According to GFN1-xTB (tight binding), As₈Ga₉N (#157) (+2.4% biaxial strain parallel to (101̄0)) has a volume of 23.3 Å³/atom. At the PBEsol level, CuO₃V (#63) shows a volume of 13.7 Å³/atom. According to PET-OMat-S (machine-learned potential), tetragonal yttrium dicarbide (#139) (+1% biaxial strain parallel to (001)) has a volume of 14.2 Å³/atom. Experimentally, unstrained YC2 (I4/mmm) has a volume of 13.95 Å³/atom (diffraction). At the r2SCAN level, Mg3PdAl3Ge2 (P-62m) shows a volume of 17.5 Å³/atom. According to PBEsol, AuC₂SiTa₄ (#187) has a volume of 14.0 Å³/atom. According to PET-MAD-S 1.6 (machine-learned potential), ordered SrTe₀.₂Se₀.₈ (#139) (external pressure of 1 GPa) has a volume of 31.4 Å³/atom. According to rVV10, AsSSbSe₂ (#12) has a volume of 25.3 Å³/atom. At the PBEsol+D3(BJ) level, Be6S5O (P31m) (+0.8% biaxial strain in the (0001) plane) shows a volume of 12.6 Å³/atom. At the MS1 level, AgCu₄Pt (#216) shows a volume of 12.7 Å³/atom. According to HSE06, Pd2Ni4ZnCd5 (I4/mmm) (at 1.5 GPa) has a volume of 14.9 Å³/atom. At the PET-OMAD-S+D3(BJ) (machine-learned potential) level, Cl₃Sn (#148) shows a volume of 31.7 Å³/atom. According to r2SCAN, LuRu2GeSi (Fmm2) has a volume of 16.6 Å³/atom.